DFT results

When the (0001) α-quartz germanium dioxide surface (11.3 Å thick layer) is calculated with DFT (PBE), the ionization potential is 8.17 eV.
When NiSe2 (Pa-3) is calculated with DFT (PBEsol), the a-axis lattice constant is 5.833 angstrom. When it is measured, a = 5.96 Å (pyrite).
We ran DFT (PBE) on the (10-10) Cu$_{3}$Sn surface (P6$_{3}$/mmc) (9.7 Å thick layer) and found that its E$_{surf}$ is 0.81 J m⁻².
We ran DFT (PBEsol) on CaAgZn (C2/m) and found that its density of states within about 0.2 eV of the Fermi energy is 0.556 states/eV per atom.
When ScInN2 (R-3m) is calculated with DFT (PBE), the m$_{e}$* is 0.41 m_0.
We ran mBJ on a $\mathrm{Sn_{Sb}}$ center in Al$_{3}$As$_{2}$Sb (P3m1) (1 in every 4 substituted) (remark: doubtful: the moment doesn't fit the electron count, so bands are partly filled on this k-mesh) and found that its calculated widest DOS gap near the Fermi level E$_{F}$ is 0.616 eV and its calculated E$_{LUMO}$ − E$_{HOMO}$ is 0.000 eV.
When Cd$_{3}$In (R-3m) is calculated with DFT (PBEsol) (remark: doubtful: it relaxed to a cell whose proportions differ from the given one's by over 8%), the C13 is 52.91 GPa, the C33 is 72.70 GPa, the C44 is 16.61 GPa, the Poisson's ratio (Hill) is 0.396, the speed of sound (longitudinal, polycrystalline) is 2.988 km s⁻¹ and the transverse acoustic velocity v$_{T}$ in polycrystalline form is 1.238 km s⁻¹.
We ran DFT (PBEsol) on a neutral $\mathrm{Sn_{i}}$ center in SnSi$_{3}$C$_{4}$ (P-43m) (32 atoms per supercell) (remark: doubtful) and found that its total spin moment per cell is 0.003 Bohr magnetons.
When the (11-20) surface of BeSnAs2 (R3m) (8.0 Å film) is calculated with HSE06 hybrid DFT, the ionization potential is 5.26 eV.
When SnGeO4 (Cmmm) is calculated with HSE06@PBE, the calculated electronic band gap is 2.35 eV.
We ran PBE+D3(BJ) on the (110) surface plane of aluminum arsenide (AlAs) (10.0 Å thick layer) and found that its ionization potential is 5.39 eV. Experimentally, AlAs (F-43m) has an ionisation energy of 6 eV.
We ran PET-OMAD-S (machine-learned potential) on NiSi (Pmmn) and found that its V/N is 11.3 Å^3/atom. Experiment gives NiSi (Pnma) a volume of 12.15 Å³/atom (diffraction).